{"formula": "AlSr2AsO6", "sg": "Fm-3m", "xc": "PBEsol", "electron effective mass [m_e]": 0.28}
{"formula": "Ga2CdTi", "sg": "P4/mmm", "xc": "PBEsol", "elastic Debye temperature [K]": 350.7}
{"formula": "germanium disulfide", "sg": "Pa-3", "xc": "r2SCAN+D3(BJ)", "formation energy [eV/atom]": 0.0, "experimental value": "GeS2 (P21/c): formation enthalpy -125 kJ/mol, or -0.431 eV per atom (at 298 K, by fluorine bomb calorimetry)"}
{"formula": "SnZn2SiSbP3", "sg": "P1", "xc": "PET-MAD-S 1.6 (machine-learned potential)", "bulk modulus [GPa]": 66}
{"formula": "aluminum arsenate", "sg": "F-43m", "xc": "OFR2", "remark": "doubtful", "hole mass (harmonic mean over directions) [m_e]": 1.802}
{"formula": "WLi3O3F3", "sg": "R3", "xc": "HSE06", "elastic constant C33 [GPa]": 129.8, "elastic constant C44 [GPa]": 24.83, "Poisson's ratio (Hill average)": 0.279, "longitudinal speed of sound in a polycrystal [km/s]": 4.676, "transverse speed of sound in a polycrystal [km/s]": 2.590, "elastic Debye temperature [K]": 393.7}
{"formula": "SnSrAs", "sg": "Cmcm", "xc": "HSE06", "remark": "doubtful", "density of states within about 0.2 eV of the Fermi level [states/eV per atom]": 0.365}
{"formula": "B6AsP3Sb2", "sg": "P1", "xc": "r²SCAN", "hole mass (harmonic mean over directions) [m_e]": 0.253, "highest zone-centre vibration of the computed cell [cm⁻¹]": 773.7, "energy of mixing from B3As2Sb and B3P2Sb in the Imm2 structure [meV/atom]": 3.001}
{"formula": "VTi2Si6", "sg": "C222", "xc": "HSE06", "remark": "doubtful: it includes the strain energy of another functional's geometry", "formation energy [eV/atom]": -0.6}
{"formula": "Ga4BAs5", "sg": "R3m", "xc": "HSE06", "formation energy [eV/atom]": -0.3}
{"formula": "Ni2LaSi2", "sg": "I4/mmm", "xc": "MACE-MPA-0 (machine-learned potential)", "volume [Å³/atom]": 17}
{"formula": "BiPbAu", "sg": "F-43m", "xc": "SCAN", "remark": "doubtful", "density of states within about 0.4 eV of the Fermi level [states/eV per atom]": 0.351}
{"formula": "RuNi8", "sg": "I4/mmm", "xc": "HSE06", "computed band gap [eV]": 0.0}
{"formula": "ZrBaN2", "sg": "P4/nmm", "case": "at 4 GPa", "xc": "r²SCAN", "volume [Å³/atom]": 18}
{"formula": "La2Sc2AlN5", "sg": "R3m", "xc": "optB86b-vdW", "density of states within about 0.2 eV of the Fermi level [states/eV per atom]": 0.054}
{"formula": "Ga6HfZr", "sg": "P4/mmm", "xc": "r²SCAN", "density [g/cm³]": 8.423, "mean distance to the nearest neighbour [Å]": 2.860, "lattice constant a [Å]": 4.045, "lattice constant c [Å]": 8.290, "mean distance from the Zr site to its 12 nearest neighbours [Å]": 2.892}